Computed values

Q: What does r²SCAN+rVV10 give for Cd$_2$MgTe$_3$ (space group Imm2)?
A: The computed band gap E$_g$ is 1.77 eV.

Q: What does PBEsol, with HSE06's band energies give for defect chalcopyrite CdGa2Te4 (space group I-4) (remark: not converged)?
A: The electron transport lifetime τ$_{tr}$ is 92 fs, the μ$_n$ from full matrix elements, maximum over axes is 1100 cm2/V·s, the electron mobility perpendicular to the c axis in a tetragonal, trigonal or hexagonal crystal is 1100 cm2/V·s, the electron weighted mobility μ$_w$ is 63 cm2/V·s and the mobility of electrons along the unique axis c of a uniaxial crystal is 710 cm2/V·s.

Q: What does DFT-r2SCAN give for GdSn$_6$V$_6$ (space group P6/mmm)?
A: The largest site-resolved magnetic moment is 7.17 μ_B, the μ_0M_s is 0.23 T, the spin polarization ratio at the Fermi energy (absolute value) is 15 % and the energy of the lowest non-ferromagnetic order relative to the ferromagnetic state is -56 meV per magnetic atom.
In experiments on GdSn6V6 (P6/mmm), the saturation moment per atom is 0.5385 μB (MgFe6Ge6-type hexagonal, single crystal, in a saturating field, 2 K, isothermal magnetisation).

Q: What does r²SCAN+U give for AcFeO$_3$ (space group Pm$\bar{3}$m)?
A: The E$_{form}$ is -2.84 eV/atom.

Q: What does HSEsol give for MgGeAs2 (space group I-42d)?
A: The E$_{form}$ is -0.33 eV/atom.

Task: estimate the DFT-r2SCAN result for In$_4$Ni$_3$ (space group C2/m).
Answer: bulk modulus B 89 GPa

Task: estimate the DFT-HSE06 result for O$_6$SrW$_2$ (space group Pnma).
Answer: net magnetization 0.11 μB/atom

Q: What does DFT-r2SCAN give for RuY$_5$ (space group C2/m)?
A: The E$_{form}$ is -0.12 eV/atom.

Q: What does DFT-r2SCAN give for a KLaTe$_2$(10$\bar{1}$7) slab (space group R$\bar{3}$m)?
A: The surface energy γ is 0.34 J m-2.

Task: estimate the DFT-r2SCAN result for Ge$_4$La$_3$Pd$_4$ (space group Immm).
Answer: 300 K resistivity of 8-nm-wide square nanowires from r2SCAN, corrected for spin-orbit interaction where applicable 73.4 micro-ohm cm, τ$_{Drude}$ (300 K, r2SCAN, SOC-corrected where applicable) 5.0 fs, phonon-limited resistivity at 77 K from the Ziman formula (r2SCAN, including any spin-orbit correction) 17.40 micro-ohm cm, ω$_p$ (r2SCAN + SOC correction, if any) 3.42 eV, (1/ρ)(dρ/dT) of the phonon-limited resistivity at room temperature in r2SCAN with any SOC correction 0.345 % per K and ρ$_{max}$/ρ$_{min}$ over crystal directions 2.11

Task: estimate the Meep, on r²SCAN result for Co$_4$Ge$_7$Sc$_4$ (space group I4/mmm).
Answer: extinction ratio of the wire grid at 365 nm 30.2 dB and wire grid polarizer transmission (365 nm) 65 %

Q: What does r²SCAN+U give for a CoFLi$_2$O$_2$(10$\bar{1}$4) slab (space group P$\bar{3}$m1) (spin polarization neglected)?
A: The IP is 5.13 eV.